Computed values

[r2SCAN] ScAuSi (P6̄m2, no. 187): G-modulus = 74 GPa, Young's modulus E = 185 GPa
[r²SCAN+D4] PtTe (R3̄m, no. 166): theoretical electronic band gap = 0.00 eV; vs expt.: band gap = 0 eV (a metal, no gap)
[r2SCAN] La₂Co₂Ag (Cmmm, no. 65): maximum local moment m_max = 1.54 Bohr magnetons, saturation magnetisation μ_0M_s = 0.00 T, abs(P(E_F)) = 0.00 %, energy of the lowest non-ferromagnetic order relative to the ferromagnetic state = -29 meV per magnetic atom
[r2SCAN] K5Sc3F14 (P4/mnc): net spin moment = 0.00 μ_B/atom
[HSE06+D3] CsAuTe (Pmma, no. 51): theoretical electronic band gap = 1.76 eV
[r²SCAN+U] Y₂V₂O₇ (Fd3̄m, no. 227): crystal density = 5.20 g/cm3, energy above the convex hull of competing phases = 40 meV/atom
[a learned potential, quasi-harmonic to first order, on a structure that the potential relaxed and DFT didn't] TiSn₂O₆ (P4₂/mnm, no. 136): orientationally averaged coefficient of linear thermal expansion α at 300 K from a machine-learned interatomic potential = 3.8 ppm/°C, mean α_L (ML potential, 300–1000 K) = 5.2 ppm/°C, average Grüneisen parameter at 300 K from a machine-learning potential = 0.94, thermal pressure coefficient at 300 K from a machine-learning potential = 2.52 MPa/K, α_a(300 K) from a machine-learned interatomic potential = 3.4 ppm/°C, MLIP-predicted axial thermal expansion coefficient α_b at 300 K = 3.4 ppm/°C
[r2SCAN] TbMg₂ Laves phase: G-modulus = 24 GPa, Young's modulus E = 61 GPa
[G0W0 with spin-orbit coupling] Y₄In₂O₉ (P2₁/c, no. 14): theoretical electronic band gap = 4.29 eV
[r²SCAN+rVV10] Sn3Se4 (Cmmm), (010) surface: E_vac − E_F = 4.40 eV
[r2SCAN] CaNbO₄(111) surface (P2₁/c, no. 14): surface formation energy = 0.81 J/m²
[PBEsol] B2 ScAl(110) surface (Pm3̄m, no. 221): surface formation energy = 1.42 J/m²
[r2SCAN] Sm₄Cd₃ (I4/mmm, no. 139): crystal density = 7.83 g/cm3, energy above the convex hull of competing phases = 10 meV/atom, Fermi-level density of states = 0.94 per eV per atom
[r2SCAN] Ba₂PdO₃ (Immm, no. 71): heat of formation = -2.20 eV atom⁻¹
[r²SCAN+rVV10] Sc₃InS₆ (I4₁/amd, no. 141), metal: Al, role: anode: average discharge voltage to a 0.05 V cutoff vs. Al metal = 0.34 V, specific capacity for aluminum down to 0.05 V = 243 mAh/g, ΔV/V_0 after Al uptake to a lower cutoff of 0.05 V = 0.00 %
[r2SCAN] Ti₂CrRh(110) surface (Fm3̄m, no. 225): E_vac − E_F = 4.50 eV
[HSE06] AsSeI (P2₁/c, no. 14): theoretical electronic band gap = 2.05 eV
[r2SCAN] Mn3Al5 (P4/mmm): G-modulus = 61 GPa, Young's modulus E = 154 GPa
[r2SCAN] ThCr2Si2-type LaCo2Si2 (I4/mmm): G-modulus = 75 GPa, Young's modulus E = 184 GPa
[r2SCAN] CoMnN₂(112̄3) surface (R3̄m, no. 166): surface formation energy = 2.00 J/m²
[r²SCAN+rVV10] CdGaSbTe (R3m, no. 160): mean atomic volume = 31.3 Å^3/atom
[r2SCAN] NdCo₂Ga₅(110) surface (Immm, no. 71), spin-restricted: E_vac − E_F = 3.63 eV
[r2SCAN] SrGaGe (P6₃/mmc, no. 194): crystal density = 5.11 g/cm3, energy above the convex hull of competing phases = -11 meV/atom, E_coh per atom = 3.47 eV atom⁻¹, Fermi-level density of states = 0.33 per eV per atom
[r2SCAN] titanium diphosphide (TiP₂) (Pnma, no. 62), (102) face: surface formation energy = 1.25 J/m²